Q: What does r2SCAN give for tetragonal Y$_{2}$TiPt$_{3}$Si$_{4}$ (space group P$\bar{4}$m2, no. 115)?
A: The states at the Fermi level per eV per atom of its element (Y 4d) is 0.35, the states at the Fermi level per eV per atom of its element (Ti 3d) is 0.97, the states at the Fermi level per eV per atom of its element (Pt 5d) is 0.16 and the states at the Fermi level per eV per atom of its element (Si 3p) is 0.17.

Task: estimate the r2SCAN result for Sr2Zn2In (space group C2/c).
Answer: field gradient Vzz (Sr) 4.15 ×10²¹ V/m², field gradient's asymmetry (Sr) 0.51, quadrupole coupling size (Sr) 30.6 MHz, highest NQR line (Sr) 4.99 MHz, field gradient Vzz (Zn) 2.40 ×10²¹ V/m² and field gradient's asymmetry (Zn) 0.46

Task: estimate the r2SCAN+rVV10 result for monoclinic C$_{8}$H$_{5}$ClN$_{2}$O$_{2}$ (space group P2$_{1}$/c, no. 14).
Answer: electrons per atom (filled shells, N 2p) 3.3, band centre from the valence band top (filled shells, N 2p) -5.30 eV, electrons per atom (filled shells, Cl 3p) 5.1 and band centre from the valence band top (filled shells, Cl 3p) -3.38 eV

Task: estimate the r2SCAN result for tetragonal CaNiCN (space group P4/nmm, no. 129) (remark: metallic, and in good metals electrons carry most of the heat).
Answer: electronic thermal conductivity by Wiedemann Franz at 300 K 16 W/(m K), bulk over shear modulus 2.00, longitudinal sound speed 7.41 km/s, transverse sound speed 4.06 km/s, mean sound speed 4.53 km/s, Debye temperature 606 K and minimum lattice thermal conductivity 1.7 W/(m K)

Measurements on C4H8ClLiO2 (P212121) find a volume of 9.82 Å³/atom (100 K, diffraction).
Q: What does r2SCAN+rVV10 give for orthorhombic C$_{4}$H$_{8}$ClLiO$_{2}$ (space group P2$_{1}$2$_{1}$2$_{1}$, no. 19)?
A: The volume is 9.4 Å³ per atom.

Task: estimate the r2SCAN+U result for orthorhombic KNa$_{2}$CrO$_{4}$ (space group I222, no. 23).
Answer: distance to the next valence band of its spin 2.35 eV

Q: What does r2SCAN+rVV10 give for LiAuBr4 (space group P21/c)?
A: The energy above hull is 0.0 meV/atom, the cohesive energy is 2.61 eV/atom, the density is 5.49 g/cm³ and the formation energy with spin-orbit coupling is -0.722 eV/atom.

Task: estimate the r2SCAN result for tetragonal BiZrGe$_{2}$O$_{8}$ (space group I$\bar{4}$m2, no. 119).
Answer: daylight through a 10 nm film 80 %, width of hyperbolic range 0.94 eV and mean interband ε2 from 800 to 2500 nm 0.01

Q: What does r2SCAN give for orthorhombic ScPd$_{3}$Au$_{4}$ (space group Immm, no. 71)?
A: The unscreened plasma energy of free electrons is 4.65 eV, the least unscreened plasma energy over polarisations is 3.86 eV, the sunlight absorbed by an opaque piece is 39 %, the daylight through a 10 nm film is 18 %, the width of hyperbolic range is 0.00 eV and the mean interband ε2 from 800 to 2500 nm is 32.

Q: What does r2SCAN+rVV10 give for monoclinic C$_{15}$H$_{12}$ClN$_{3}$O$_{4}$ (space group Cc, no. 9)?
A: The mean electron effective mass is 13.00 electron masses.

Q: What does r2SCAN shifted to the HSE06 gap give for trigonal RbKIrF$_{6}$ (space group P312, no. 149)?
A: The refractive index at 589 nm (across c) is 1.48 and the refractive index at 589 nm (along c) is 1.46.

Task: estimate the r2SCAN+rVV10 result for orthorhombic BaAu$_{2}$InSe$_{4}$ (space group I222, no. 23).
Answer: absorption of a small sphere in water (400 to 700 nm) 6.8 μm²/μm³ and absorption of a small sphere in water (700 to 1350 nm) 6.4 μm²/μm³

Q: What does r2SCAN give for Mg4PtRuSi2 (space group P-6m2)?
A: The nearest neighbours (Pt–Si) is 2.42 Å, the nearest neighbours (Ru–Si) is 2.42 Å, the nearest neighbours (Mg–Ru) is 2.82 Å and the nearest neighbours (Mg–Pt) is 2.84 Å.

In experiments on RbNbB2O6 (phase not stated), the refractive index is 1.757 (at 589 nm, least principal value).
Q: What does r2SCAN shifted to the HSE06 gap give for orthorhombic RbNbB$_{2}$O$_{6}$ (space group Pmn2$_{1}$, no. 31)?
A: The refractive index at long wavelengths is 1.76, the electronic permittivity is 3.10, the refractive index at 589 nm is 1.79, the birefringence at long wavelengths is 0.027, the birefringence at 589 nm is 0.031 and the Abbe number is 33.

Q: What does r2SCAN+U+rVV10 give for (NH4)2Co(SO4)2·6H2O (space group P21/c)?
A: The electron density of states mass is 23 m_e, the effective density of conduction states at 300 K is 2.8e+21 per cm³, the distance to the next conduction band of its spin is 0.00 eV, the distance to the conduction bottom of the other spin is 0.74 eV, the hole density of states mass is 17 m_e and the effective density of valence states at 300 K is 1.8e+21 per cm³.

Q: What does r2SCAN give for cubic LuNi$_{4}$Cd (space group F$\bar{4}$3m, no. 216)?
A: The unscreened plasma energy of free electrons is 3.82 eV, the lowest plasmon is 8.97 eV, the plasmonic quality −ε1/ε2 at 633 nm is 0.67, the sunlight absorbed by an opaque piece is 37 %, the daylight through a 10 nm film is 31 % and the mean interband ε2 from 800 to 2500 nm is 53.

Q: What does r2SCAN give for orthorhombic CaLa$_{3}$Au$_{2}$ (space group Pmc2$_{1}$, no. 26)?
A: The permittivity at 633 nm (ε1) is -8.3 and the permittivity at 633 nm (ε2) is 17.

Q: What does r2SCAN give for tetragonal Pd$_{2}$AgZn (space group P4/mmm, no. 123) (remark: metallic, and in good metals electrons carry most of the heat)?
A: The electronic thermal conductivity by Wiedemann Franz at 300 K is 260 W/(m K), the bulk over shear modulus is 3.09, the longitudinal sound speed is 4.41 km/s, the transverse sound speed is 2.10 km/s, the mean sound speed is 2.36 km/s, the Debye temperature is 285 K and the minimum lattice thermal conductivity is 0.79 W/(m K).

Task: estimate the r2SCAN+rVV10 shifted to the HSE06 gap result for monoclinic Na$_{3}$LaPu$_{2}$Te$_{6}$ (space group C2/m, no. 12).
Answer: refractive index at long wavelengths 2.50, electronic permittivity 6.27, refractive index at 589 nm 2.86, birefringence at long wavelengths 0.209, birefringence at 589 nm 0.428 and onset of direct absorption at 1 per μm 2.13 eV

Task: estimate the r2SCAN shifted to the HSE06 gap+SOC result for BiZnF5 (space group C2/c).
Answer: refractive index at 589 nm (along c) 1.66, refractive index at 589 nm (along b) 1.66 and refractive index at 589 nm (perpendicular to the bc plane) 1.70

Q: What does r2SCAN+U give for NaPb2PuCl8 (space group P2/m)?
A: The net magnetic moment is 0.42 μB per atom.

Task: estimate the r2SCAN+rVV10 result for tetragonal BaAg$_{2}$InTe$_{4}$ (space group I$\bar{4}$2m, no. 121).
Answer: plasma frequency 2.13 eV, rms Fermi velocity 3.39 ×10⁵ m/s, resistivity times mean free path 43.6 ×10⁻¹⁶ Ω m², lowest plasma frequency 1.03 eV, highest plasma frequency 2.51 eV and resistivity times mean free path along best axis 32.6 ×10⁻¹⁶ Ω m²

Task: estimate the r2SCAN result for orthorhombic LaAu$_{2}$In$_{4}$ (space group Pnma, no. 62).
Answer: colour CIELAB (L*) 83, colour CIELAB (a*) 1, colour CIELAB (b*) 0.00 and colour CIELAB (C*) 1

Task: estimate the r2SCAN result for La12Ni5Ga (space group Immm).
Answer: field gradient Vzz (Ga) 1.67 ×10²¹ V/m², field gradient's asymmetry (Ga) 0.86, quadrupole coupling size (Ga) 6.91 MHz and highest NQR line (Ga) 3.86 MHz